Computed values

With DFT-PBEsol, we obtain for Cu in Fm-3m a volume of 11.5 Å³ per atom. In experiments on it, the volume is 11.79 Å³/atom (293 K, diffraction). Calculations on Li2S4ScTa in P2/m, no. 10 (+3% uniaxial strain along [010]) with PET-MAD-S 1.6 (machine-learned potential) yield an energy relative to the unstrained cell of 5.745 meV/atom and a uniaxial stress, positive in tension of 3.628 GPa. With revPBE, we obtain for GaH9Sc2 in P-3m1, no. 164 (remark: doubtful: it includes the strain energy of another functional's geometry) a formation energy of 0.05 eV per atom. Calculations on HfO5W in Pm, no. 6 with DFT-PBEsol yield a lattice constant a of 3.875 Å, a lattice constant b of 3.795 Å, a lattice constant c of 6.558 Å, a density of 7.711 g/cm³, a mean distance to the nearest neighbour of 1.895 Å and a β of the conventional cell of 99.00 °. With PBE+SOC, we obtain for CdRhGe3 in I4mm (remark: doubtful: it includes the strain energy of another functional's geometry) a formation energy of -0.06 eV per atom. Calculations on Ga2Al3P3As2 in R3m with PBEsol+D3 yield an electron effective mass of 0.35 electron masses. With PET-OMAD-S+D3(BJ) (machine-learned potential), we obtain for ScKO2 in P63/mmc (at 1.5 GPa) a volume of 14.8 Å³ per atom. Calculations on C2Fe3Ge in P63/mmc, no. 194 with PET-OMat-S (machine-learned potential) yield a formation energy of 0.18 eV per atom. With PBEsol+U, we obtain for rutile CoF2 (-1.2% biaxial strain in the (001) plane) a volume of 11.5 Å³ per atom. In experiments on unstrained CoF2 (P42/mnm), the volume is 11.68 Å³/atom (diffraction). Calculations on SeTeW in P-6m2, no. 187 with rev-vdW-DF2 yield a density of 9.430 g/cm³, a mean distance to the nearest neighbour of 2.644 Å, a lattice constant a of 3.415 Å, a lattice constant c of 13.62 Å and a mean distance from the W site to its 6 nearest neighbours of 2.644 Å. Calculations on HfNZr in Pm, no. 6 (-1.5% biaxial strain in the (001) plane) with DFT-PBEsol yield a volume of 15.3 Å³ per atom. Calculations on BGa2P3 in Imm2, no. 44 (-3% biaxial strain in the (001) plane) with DFT-PBEsol yield a calculated band gap of 0.42 eV.